Computed values

When chalcopyrite BeGeAs2 is calculated with PET-MAD-S 1.6 (machine-learned potential), the cell volume per atom is 19.9 Å^3/atom.
When SeO3 (P-421c) is measured, the volume is 15.32 Å³/atom (diffraction). We ran MACE-MPA-0 (machine-learned potential) on SeO3 (No. 182) and found that its cell volume per atom is 10.2 Å^3/atom.
When Pd6BC (No. 149) is calculated with PBEsol, the cell volume per atom is 12.9 Å^3/atom.
When Ni6Co5Al (No. 71) is calculated with EAM (force field), the cell volume per atom is 11.4 Å^3/atom.
When Rh2In5 (No. 12) is calculated with PBEsol, the cell volume per atom is 19.9 Å^3/atom.
In the lab, CaMoO4 (I41/a) shows a volume of 12.99 Å³/atom (298 K, diffraction). We ran PBEsol on scheelite-type CaMoO4 (No. 88) and found that its cell volume per atom is 12.7 Å^3/atom.
We ran r2SCAN on Ca4Po3Te (Pm-3m) and found that its cell volume per atom is 34.4 Å^3/atom.
When ordered Sn0.5Ge0.25Si0.25 (No. 40) is calculated with r2SCAN, the cell volume per atom is 28.0 Å^3/atom.
We ran PBEsol on BaPb3Cu4Te8 (I4mm) and found that its cell volume per atom is 28.3 Å^3/atom.
When Zr6ZnBi2 (No. 189) is calculated with PET-OMAD-S (machine-learned potential), the cell volume per atom is 22.1 Å^3/atom.
When Nb2Co3Ir3 (Fmmm) is calculated with PET-OMat-S (machine-learned potential), the cell volume per atom is 13.8 Å^3/atom.
We ran PBEsol on Ag2Ga4As2SeS3 (C2) and found that its cell volume per atom is 22.1 Å^3/atom.
We ran PBEsol on ZnCd4Se2S3 (No. 5) and found that its cell volume per atom is 24.9 Å^3/atom.
We ran MACE-MPA-0 (machine-learned potential) on TaNb3Ti2C6 (C2/m) and found that its cell volume per atom is 11.0 Å^3/atom.
We ran r2SCAN on NiPdGe2 (No. 31) and found that its cell volume per atom is 14.8 Å^3/atom.
When Ca2Rh2SnSiN2 (No. 11) is calculated with r2SCAN, the cell volume per atom is 17.5 Å^3/atom.
When ordered In0.5Ga0.5As (No. 166) is calculated with PBEsol, the cell volume per atom is 20.6 Å^3/atom.
When In3Ga2AlN3As3 (No. 8) is calculated with PET-OMAD-S (machine-learned potential), the cell volume per atom is 18.6 Å^3/atom.
When CaPdRhGeP (No. 5) is calculated with MACE-MPA-0 (machine-learned potential), the cell volume per atom is 17.5 Å^3/atom.
When Rh4Co4Hg4Al3Ga (No. 215) is calculated with MACE-MPA-0 (machine-learned potential), the cell volume per atom is 15.0 Å^3/atom.
When NiVO4 (C2/c) is calculated with PBEsol, the cell volume per atom is 10.9 Å^3/atom.
When NaLaSe2 (No. 166) is calculated with r2SCAN, the cell volume per atom is 28.6 Å^3/atom.
We ran MACE-MPA-0 (machine-learned potential) on U2Co2In (No. 127) and found that its cell volume per atom is 18.2 Å^3/atom.
We ran PET-OMat-S+D3(BJ) (machine-learned potential) on Cd3Zn2S3Te2 (I-4m2) and found that its cell volume per atom is 26.3 Å^3/atom.
When Mg2Cd3STe4 (Imm2) is calculated with r2SCAN, the cell volume per atom is 32.2 Å^3/atom.
When Ba3Sr5S8 (Amm2) is calculated with HSE06, the cell volume per atom is 29.4 Å^3/atom.
We ran rVV10 on Ga6Te3SeS2 (No. 8) and found that its cell volume per atom is 28.0 Å^3/atom.
We ran PBEsol on PdIr2Si2 (No. 12) and found that its cell volume per atom is 14.3 Å^3/atom.
When Co2Pd (No. 189) is calculated with CHGNet 0.3.0 (machine-learned potential), the cell volume per atom is 12.6 Å^3/atom.
When Sc8TaSbS4 (No. 38) is calculated with PBEsol, the cell volume per atom is 19.8 Å^3/atom.
When InBi (P4/nmm) is measured, the volume is 29.88 Å³/atom (diffraction). When InBi (No. 87) is calculated with r2SCAN, the cell volume per atom is 30.3 Å^3/atom.
We ran r2SCAN+D4 on BaCu2Te2 (Pnma) and found that its cell volume per atom is 25.5 Å^3/atom.